First-principles data

* Pd₅LaP (space group P4/mmm, tetragonal), point defect Ca_La, substituted fraction x = 1/4: r²SCAN density of states N(E) averaged over approximately EF ± 0.4 eV 0.328 states/eV per atom
* SrHOBr (space group P6₃mc, hexagonal): SevenNet-0 (machine-learned potential) C44 8.98 GPa, VRH Poisson's ratio 0.313, longitudinal sound speed in the polycrystalline material 3.688 km/s, polycrystalline transverse sound velocity 1.925 km/s, ΘD (elastic) 232.5 K
* Ag3Cu (space group P63/mmc), (0001) surface, 9.1 Å film: r²SCAN calculated VBM–CBM gap 0.00 eV
* Fe4Co3, (001) film, about 10 Å thick ({100} on the underlying cubic axes): WC density of states N(E) averaged over approximately EF ± 0.2 eV 1.101 states/eV per atom, near-EF spin polarization -72.61 %, maximum atom-resolved spin moment 2.907 μ_B
* chalcopyrite zinc germanium arsenide (space group I-42d, tetragonal): HSE06 V/N 22.7 Å³/atom [lab value: volume = 22.40 Å³/atom (diffraction)]
* Ge₃Si (space group P3m1, trigonal), point defect Bi_Si (site 1 of 4), substituted fraction x = 1/12: r²SCAN+rVV10 (remark: doubtful) net spin magnetisation per cell 0.250 μ_B, maximum atom-resolved spin moment 0.025 μ_B
* ZrHf₃N₂ (space group P-3m1, trigonal), point defect W_Zr, substituted fraction x = 1/6: r²SCAN substitutional energy 1.71 eV
* HgCdMgS₃ (space group Cm, monoclinic), neutral point defect Cd_Mg (site 2 of 2), pure-element reservoirs, 24-atom supercell: r²SCAN formation enthalpy 1.67 eV
* Ca₃PCl₃ perovskite: LDA V/N 24.3 Å³/atom [lab value: volume = 26.22 Å³/atom (diffraction)]
* Al₃Ag₂La (space group P6/mmm, hexagonal), neutral point defect v_Ag, 36-site supercell: r²SCAN density of states N(E) averaged over approximately EF ± 0.4 eV 0.307 states/eV per atom
* SnGeTe₂ (space group Cmcm, orthorhombic): rVV10 (remark: doubtful: it relaxed to a cell whose proportions differ from the given one's by over 8%) E_f -0.13 eV/atom
* In₇AuSr₂ (space group P4mm, tetragonal): HSE06 density of states N(E) averaged over approximately EF ± 0.4 eV 0.250 states/eV per atom
* LiNaS₂ (space group I-4m2, tetragonal): vdW-DF3-opt1 electron effective mass 0.56 mₑ
* Hf₄SiC₂ (space group P2₁/m, monoclinic): rev-vdW-DF2 density of states N(E) averaged over approximately EF ± 0.4 eV 0.412 states/eV per atom
* (100)-oriented ZrYGe surface (space group P4/nmm, tetragonal), 4.1 Å thick: HSE12s calculated VBM–CBM gap 0.00 eV
* Lu2ZnO4 (space group C2/m), neutral Lu interstitial, 28-atom cell: GGA-PBEsol calculated energy gap between occupied and unoccupied states 0.087 eV
* (11-20)-oriented HgScRbBr₆ surface (space group P312, trigonal), 7.1 Å thick: HSEsol calculated VBM–CBM gap 3.83 eV
* Mg2Y2Cu (space group Ibam), (100) surface, 12.7 Å film: HSE12 calculated VBM–CBM gap 0.00 eV
* L10 IrV (space group P4/mmm, tetragonal), point defect Ag_Ir, substituted fraction x = 1/16: GGA-PBEsol density of states N(E) averaged over approximately EF ± 0.4 eV 0.989 states/eV per atom
* silver metaborate (AgBO₂) (space group C2/c, monoclinic), (001)-oriented surface, 11.4 Å thick: HSE06 VBM depth below vacuum 7.34 eV
* Zn₂HgCd₂Se₅ (space group R3m, rhombohedral): r²SCAN electron effective mass 0.07 mₑ
* InPd₂Sr (space group Pmmn, orthorhombic): r²SCAN density of states N(E) averaged over approximately EF ± 0.4 eV 0.366 states/eV per atom
* Hg₃AgScY (space group P1, triclinic): GGA-PBEsol density 10.72 g cm⁻³
* CdZn2Se3 (space group P3m1): GLLB-SC calculated minimum direct band gap 1.641 eV
* Ga3PAsSb (space group Pmn21): r²SCAN calculated largest spacing between adjacent energy levels near the Fermi level 0.462 eV, calculated energy gap between occupied and unoccupied states 0.462 eV
* SnCo₂Zr₂ (space group P4/mbm, tetragonal): r²SCAN+rVV10 density of states N(E) averaged over approximately EF ± 0.2 eV 0.734 states/eV per atom
* (110)-oriented Ga₄La₉ surface (space group I4/m, tetragonal), 8.6 Å thick: HSE06 (remark: doubtful: it includes the strain energy of another functional's geometry) surface formation energy 0.98 J m⁻²
* (100)-oriented Hf₃Si₂ surface (space group P4/mbm, tetragonal), 17.4 Å thick: SevenNet-0 (machine-learned potential) surface formation energy 2.36 J m⁻²
* tantalum digermanide (TaGe₂) (space group P3₂12, trigonal), point defect Ga_Ge, substituted fraction x = 1/18: r²SCAN substitutional energy -0.31 eV
* (110)-oriented Pd₆Ca₂Sb surface (space group C2/m, monoclinic), 9.7 Å thick: LDA (remark: doubtful: it includes the strain energy of another functional's geometry) surface formation energy 1.54 J m⁻²
* NbHf₂TiO₈ (space group Pmm2, orthorhombic), neutral point defect v_O (site 6 of 8), 24-site supercell: GGA-PBEsol density of states N(E) averaged over approximately EF ± 0.4 eV 0.236 states/eV per atom
* (11-20)-oriented ZnAg₂La surface (space group R-3m, rhombohedral), 6.9 Å thick: optPBE-vdW WF 3.70 eV